Calculated properties

## ZrTi₅N₆ (space group C2/m, #12), [100] axis strained uniaxially by -1.2%
GFN1-xTB (tight binding) results
atomic volume: 9.2 Å³/atom

## Cu2O (space group Pn-3m), +1.6% biaxial strain in the (001) plane
RPBE results
atomic volume: 13.9 Å³/atom
measured: unstrained Cu2O (Pn-3m): volume = 12.97 Å³/atom (diffraction)

## In₃B₅C (space group Amm2, #38)
DFT (PBE) results
atomic volume: 13.1 Å³/atom

## HfPtSe4 (space group P2/m)
vdW-DF2 results
atomic volume: 26.2 Å³/atom

## Au₂GeS₃ (space group Fdd2, #43)
DFT (PBEsol) results
atomic volume: 21.5 Å³/atom

## Zn₄SeTe₃ (space group R3m, #160), [0001] axis strained uniaxially by -0.75%
DFT (PBE) results
atomic volume: 27.9 Å³/atom

## Hg₃Zn₅Se₈ (space group Pm, #6), ε_biax = +2% in the (001) plane
DFT (LDA) results
atomic volume: 24.6 Å³/atom

## HgCdSSe (space group R3m, #160)
PET-OMat-S (machine-learned potential) results
atomic volume: 28.4 Å³/atom

## Ge₃SiO₈ (space group P2, #3), ε_biax = -1.5% in the (100) plane
PET-OMAD-S (machine-learned potential) results
atomic volume: 8.7 Å³/atom

## InGaAl₂N₄ (space group Pmm2, #25)
DFT (r2SCAN) results
atomic volume: 11.8 Å³/atom

## SnSi₃ (space group R3m, #160)
GFN1-xTB (tight binding) results
atomic volume: 24.4 Å³/atom

## ScInO₃ (space group R3c, #161), under an applied pressure of 12 GPa
DFT (r2SCAN) results
atomic volume: 11.5 Å³/atom